Q: What does DD-r2SCANH with spin-orbit coupling give for CaCdO2 (space group R-3m)?
A: The excess of the least direct gap over the band gap by DD-r2SCANH is 0.57 eV.

Q: What does r2SCANh give for Be5B12 (space group R3m)?
A: The theoretical least direct gap is 0.49 eV and the density is 2.27 g/cm³.

Task: estimate the r2SCAN meta-GGA result for LiMgB (space group P63/mmc).
Answer: density 1.50 g/cm³, energy above competing phases 66 meV/atom, cohesive energy 3.25 eV/atom and states at Fermi level 0.26 per eV per atom

Task: estimate the PBEsol+DMFT at 600 K, paramagnetic result for BeMnO2 (space group I-42d) (double counting: following, kelvin: 600).
Answer: gap of the paramagnet by DMFT 4.1 eV, paramagnet's largest lasting local moment along one axis by DMFT 4.8 μB and largest instantaneous local moment along one axis by DMFT 4.82 μB

Task: estimate the r2SCAN+rVV10 result for TaBr4F (space group I4/m).
Answer: formation energy -1.5 eV per atom

Measurements on SrSi2 (P4332) find a band gap of 0.04 eV (SrSi2 type, thermal gap from carrier density at 180-300 K, Hall carrier density).
Q: What does r2SCAN meta-GGA give for SrSi2 (space group P4332)?
A: The theoretical band gap is 0.0 eV.

Q: What does r2SCAN+U give for Li5Co2MnO8 (space group P-1)?
A: The magnetic moment is 0.0 μB per atom.

Q: What does r2SCAN meta-GGA give for V2Mn2Fe (space group P4/nmm)?
A: The density is 6.60 g/cm³, the energy above competing phases is 35 meV/atom, the cohesive energy is 4.24 eV/atom and the states at Fermi level is 0.42 per eV per atom.

Q: What does r2SCAN meta-GGA give for MnCoAl2 (space group P4/mmm)?
A: The volume is 12 Å³ per atom.

Q: What does PBEsol+DMFT at 600 K, paramagnetic give for Mn3O4 (space group I41/amd) (double counting: following, kelvin: 600)?
A: The gap of the paramagnet by DMFT is 2.1 eV, the paramagnet's largest lasting local moment along one axis by DMFT is 4.8 μB and the largest instantaneous local moment along one axis by DMFT is 4.83 μB.

Task: estimate the HSE06 hybrid DFT result for NaSnCl3 (space group R3c).
Answer: theoretical least direct gap 4.35 eV

Task: estimate the r2SCAN meta-GGA result for GdO(OH) (space group P212121).
Answer: magnetic moment 0.0 μB per atom

Q: What does r2SCAN meta-GGA give for MnNb4N5 (space group Cmcm)?
A: The formation energy is -1.2 eV per atom.

Q: What does r2SCAN+rVV10 give for Y2C (space group Fd-3m)?
A: The formation energy is -0.4 eV per atom.

Q: What does r2SCAN+rVV10 give for BaMnBiH (space group R-3m)?
A: The density is 6.02 g/cm³, the energy above competing phases is 114 meV/atom and the cohesive energy is 3.15 eV/atom.

Task: estimate the DFT (PBE) result for V3S (space group I-42m).
Answer: shear modulus 99 GPa and Young's modulus 255 GPa

Q: What does HSE06 hybrid DFT give for Ba2HgBi2 (space group Ibam)?
A: The theoretical band gap is 0.0 eV.

Q: What does r2SCAN meta-GGA give for LiCuGe (space group F-43m)?
A: The formation energy is -0.1 eV per atom.

When NaInSe2 (R-3m) is measured, the volume is 23.79 Å³/atom (diffraction).
Q: What does r2SCAN meta-GGA give for NaInSe2 (space group P63/mmc)?
A: The volume is 24 Å³ per atom.

Task: estimate the DFT-LDA result for Mg6Zr4As5Se5 (space group P-3m1).
Answer: magnetic moment 0.0 μB per atom

In the lab, TlYTe2 (R-3m) shows a density of 6.49 g/cm³ (α-NaFeO2 type, X-ray density).
Q: What does r2SCAN+rVV10 give for TlYTe2 (space group R-3m)?
A: The density is 6.68 g/cm³, the energy above competing phases is -53 meV/atom and the cohesive energy is 4.17 eV/atom.

Task: estimate the DFT (PBE) result for AlCrSe3 (space group Pnma).
Answer: largest atomic moment 2.84 μB, magnetisation 0.00 T and lead of parallel spins over the best other order -1 meV per magnetic atom

Q: What does r2SCAN meta-GGA give for β-MnO2 (space group P42/mnm)?
A: The magnetic moment is 0.0 μB per atom.

Task: estimate the HSEsol result for K4NaAl5Te10 (space group I4/m).
Answer: magnetic moment 0.0 μB per atom